Ca5Ga2As6 [#55] (-1.2% biaxial strain parallel to (100)) was studied in DFT (PBEsol), where its volume equals 23.0 Å³ per atom. When unstrained Ca5Ga2As6 (Pbam) is measured, the volume is 23.90 Å³/atom (diffraction).

BaSrZrTiO6 [F-43m] was studied in r2SCAN meta-GGA, where its volume equals 13.4 Å³ per atom.

Within rev-vdW-DF2, ordered NbW0.5Mo0.5Se4 [#25] (+0.5% biaxial strain parallel to (010)) is found to have a volume of 21.3 Å³ per atom.

In2PCl [#187] was studied in rev-vdW-DF2, where its volume equals 33.8 Å³ per atom.

Within DFT (PBE), B2 RuNb is found to have a volume of 16.0 Å³ per atom. When it is measured, the volume is 16.14 Å³/atom (diffraction).

Within r2SCAN meta-GGA, Nb2CN [#123] is found to have a volume of 11.0 Å³ per atom.

Within DFT (PBE), ordered AlP0.25As0.75 [#38] is found to have a volume of 22.8 Å³ per atom.

SnSi6C7 [#160] (-1.5% [1-100] uniaxial strain) was studied in PET-OMat-S (machine-learned potential), where its volume equals 11.2 Å³ per atom.

Within r2SCAN meta-GGA, PbTiO3 [#38] is found to have a volume of 12.5 Å³ per atom. When PbTiO3 (P4mm) is measured, the volume is 12.68 Å³/atom (298 K, diffraction).

Within revPBE, kesterite-type Cu2ZnSnS4 is found to have a volume of 21.0 Å³ per atom. When Cu2ZnSnS4 (I-4) is measured, the volume is 20.02 Å³/atom (293 K, diffraction).

Within PBE+D3(BJ), Sn2ZrS6 [#164] is found to have a volume of 22.3 Å³ per atom.

YbMn2Sb2 [#164] (-1% biaxial strain parallel to (0001)) was studied in SevenNet-l3i5 (machine-learned potential), where its volume equals 25.8 Å³ per atom. When unstrained YbMn2Sb2 (P-3m1) is measured, the volume is 26.35 Å³/atom (diffraction).

Within DFT (PBE), TiPd4AuZn2 [#166] is found to have a volume of 15.4 Å³ per atom.

Within DFT-LDA, AgSn [#156] is found to have a volume of 20.8 Å³ per atom.

Within DFT (PBEsol), β-Fe2PO5 (pressurized to 10 GPa) is found to have a volume of 10.5 Å³ per atom. In experiments on Fe2PO5 (I41/amd) at ambient pressure, the volume is 11.08 Å³/atom (293 K, diffraction).

Within MACE-MPA-0 (machine-learned potential), MoNi [#123] (+1.6% biaxial strain parallel to (001)) is found to have a volume of 13.4 Å³ per atom.

rosiaite-type SrSb2O6 was studied in DFT (PBE), where its volume equals 15.1 Å³ per atom. In the lab, SrSb2O6 (P-31m) shows a volume of 14.35 Å³/atom (294 K, diffraction).

Cu3In [P-3m1] (at 2 GPa) was studied in DFT-LDA, where its volume equals 13.6 Å³ per atom.

hexagonal WO3 [#191] (+1% [1-100] uniaxial strain) was studied in PET-OMAD-S (machine-learned potential), where its volume equals 15.2 Å³ per atom. Experiment gives unstrained WO3 (P6/mmm) a volume of 14.99 Å³/atom (diffraction).

Within CHGNet 0.3.0+D3(BJ) (machine-learned potential), Sr2TiSnO6 [P4/mmm] is found to have a volume of 12.8 Å³ per atom.

Within DFT (PBEsol), Fe3Co2Ni [#164] (+0.75% biaxial strain parallel to (0001)) is found to have a volume of 11.1 Å³ per atom.

Within DFT-LDA, ordered Ba0.5Sr0.5TiO3 [#123] (+0.75% biaxial strain parallel to (001)) is found to have a volume of 12.1 Å³ per atom.

Within r2SCAN meta-GGA, CsAgF3 perovskite [#140] (+4.5% biaxial strain parallel to (001)) is found to have a volume of 18.6 Å³ per atom. Measurements on unstrained CsAgF3 (I4/mcm) find a volume of 17.94 Å³/atom (diffraction).

Tl3CeF6 [#225] (pressurized to 1 GPa) was studied in SevenNet-l3i5 (machine-learned potential), where its volume equals 23.0 Å³ per atom.